Mo$_{3}$Ni in No. 221 by PET-OMat-S (machine-learned potential) -> formation energy per atom 0.11 eV per atom
TiWMoAl in No. 216 by PBEsol -> lowest ω$_{opt}$(Γ) (< 0 if imaginary) 131.0 1/cm
bcc V by PBEsol -> lattice parameter a 2.960 Å, ρ 6.525 g/cm³, ⟨d$_{NN}$⟩ 2.563 Å, shortest V–neighbor distance in the first coordination shell 2.563 Å, longest V–neighbour distance in the first coordination sphere 2.563 Å [observed: a = 3.026 Å, density 6110 kg/m³ (bcc, 292 K)]
AgSn$_{2}$ in No. 225 by r2SCAN -> atomic volume 25.4 Å^3/atom
Zn$_{3}$HgS$_{4}$ in No. 215 by PBEsol -> shear modulus (VRH average) 27.51 GPa, Young's modulus (Voigt–Reuss–Hill average) 73.43 GPa, highest Gamma-point phonon wavenumber of the calculated cell 315.0 1/cm, alloy formation enthalpy from the F$\bar{4}$3m parent compounds ZnS and HgS 16.77 meV per atom, Poisson's ratio (Voigt–Reuss–Hill average) 0.335, polycrystalline longitudinal sound velocity 4.582 km/s
body-centered cubic Li by LDA -> atomic volume 18.8 Å^3/atom [observed: volume 21.05 Å³/atom (20 K, diffraction)]
TaRu$_{2}$Al in No. 123 by PBEsol -> K$_{0}$ 257 GPa
NbP in No. 109 by PBE -> atomic volume 16.1 Å^3/atom
Ni3Sn2S2 in R-3m, on the lattice of Rh3Sn2S2 by PBEsol -> calculated energy band gap 0.00 eV [observed: unstrained Ni3Sn2S2 (R-3m): band gap 0 eV (metallic, no gap)]
WMoC in R3m by r2SCAN -> ρ$_{0λ}$ averaged over transport directions 8.508 10⁻¹⁶ Ω m², basal-plane ρλ 7.538 10⁻¹⁶ Ω m², c-axis resistivity–mean free path product 11.46 10⁻¹⁶ Ω m², Poisson's ratio (Voigt–Reuss–Hill average) 0.310, polycrystalline longitudinal sound velocity 6.183 km/s, shear sound speed (polycrystalline) 3.244 km/s
Heusler ScNi$_{2}$Sn in No. 225 by PBEsol (remark: without LO-TO splitting) -> highest phonon wavenumber at q = 0 (without LO–TO splitting) 248 1/cm
cubic perovskite CdCsF3 in Pm-3m, +2% biaxial strain in the (001) plane by PBEsol -> average electron effective mass 0.40 m_e
rock-salt MgO, +1.2% (001) biaxial strain by PBEsol -> ρ 3.512 g/cm³, ⟨d$_{NN}$⟩ 2.093 Å, shortest Mg–neighbor distance in the first coordination shell 2.093 Å, longest Mg–neighbour distance in the first coordination sphere 2.134 Å, perpendicular strain ε$_{⊥}$ along the (001) normal -0.722 % [observed: unstrained MgO (periclase, Fm-3m): density 3.58 g/cm³ (298 K)]
A15 V3Sb in Pm-3n by PBE (remark: doubtful) -> D(E) averaged from about 0.2 eV below to about 0.2 eV above E$_{F}$ 0.598 states/eV per atom
α-quartz GeO$_{2}$ by LDA -> atomic volume 12.8 Å^3/atom [observed: volume 13.54 Å³/atom (298 K, diffraction)]
CaCu$_{5}$ in No. 191, fixed YCu$_{5}$ cell by PBEsol -> phonon resistivity ρ$_{ph}$ perpendicular to c at room temperature 6.732 micro-ohm cm, c-axis ρ$_{e}$-ph at room temperature 3.812 micro-ohm cm, electron-phonon mass enhancement parameter λ 0.193, 300 K electron mean free path 17.77 nm